PET-OMAD-S (machine-learned potential) predicts that Nb$_3$CN$_2$ (Pmmn, #59) has a formation energy of -1.02 eV/atom.
PET-OMat-S (machine-learned potential) predicts that Ti$_3$Pt$_3$Ge$_2$Si (P3m1, #156) (+0.5% equibiaxial strain in (0001)) has an energy relative to the unstrained cell of 0.799 meV/atom and a mean in-plane stress, positive in tension of 1.437 GPa.
HSE06@PBE predicts that a two-dimensional (2D) nanosheet of W$_3$Se$_5$S (in-plane ε$_{xx}$ = ε$_{yy}$ = +0.5%) has a computed smallest direct gap of 2.203 eV.
r²SCAN+D3(BJ)-ATM predicts that rutile GeO2 (P42/mnm) has a volume of 9.3 Å³/atom. In experiments on it, the volume is 9.22 Å³/atom (diffraction).
WC predicts that titanium orthosilicate (F$\bar{4}$3m, #216) (remark: doubtful) has a hole mass (harmonic mean over directions) of 1.650 m_e.
DFT-PBE gives TaCu (R$\bar{3}$m, #166) a formation energy of 0.27 eV/atom.
PBE+D3 predicts that rubidium antimonide (Fm$\bar{3}$m, #225) (pressurized to 2 GPa) has a lowest optical phonon at the zone centre (negative if imaginary) of 61.49 cm⁻¹.
DFT-PBEsol predicts that MnFeAlAs (P21) (+2% uniaxial strain along [100]) has a net magnetic moment of 0.78 μB/atom.
DFT-PBEsol predicts that ordered AlP$_{0.5}$As$_{0.5}$ (P2$_1$3, #198) (remark: doubtful: it includes the strain energy of another functional's geometry) has a formation energy of -0.36 eV/atom.
DFT-PBEsol predicts that PdAuSn$_8$ (C222, #21) ((001) biaxial strain, ε$_∥$ = +2%, ε$_⊥$ = 0) has a mean distance to the nearest neighbour of 2.819 Å, a shortest distance from Pd to its first shell of neighbours of 2.807 Å and a longest distance from Pd to its first shell of neighbours of 2.816 Å.
MACE-MPA-0 (machine-learned potential) gives P$_5$Br$_2$ (R$\bar{3}$m, #166) (remark: doubtful: it includes the strain energy of another functional's geometry) a formation energy of 0.18 eV/atom.
DFT (LDA) gives sodium lanthanum titanate (Amm2, #38) (remark: doubtful: it includes the strain energy of another functional's geometry) a formation energy of -3.42 eV/atom.